Within CHGNet 0.3.0 (machine-learned potential), orthorhombic Al2AsGa2P3 (Amm2, No. 38) (ε_[010] = +1.2%, uniaxial) is found to have an atomic volume of 21.5 Å^3/atom. tetragonal Al8Cu4Th (I4/mmm, No. 139) was studied in r2SCAN, where its atomic volume equals 15.4 Å^3/atom. Within PET-OMat-S (machine-learned potential), wurtzite InN (P63mc) (+3% uniaxial strain along [0001], other dimensions held) (remark: without LO-TO splitting) is found to have a maximum zone-center phonon frequency (no LO-TO splitting) of 508 cm⁻¹. Experimentally, InN (F-43m) has a highest zone-centre phonon of 457 cm⁻¹ (film, Raman scattering). Within LDA, rhombohedral AgMg (R-3m, No. 166) ((0001)-plane biaxial strain: -4.5%) is found to have a cell length a of 2.848 angstrom, a c lattice constant of 13.95 angstrom, a mass density of 6.724 g/cm3, a mean nearest-neighbor separation of 2.847 angstrom, a shortest Ag–X distance (X in the first shell) of 2.847 angstrom and a distance from Ag to its farthest first-shell neighbor of 2.848 angstrom. Measurements on unstrained AgMg (Pm-3m) find a density of 6.042 g/cm³ (single crystal, 298 K).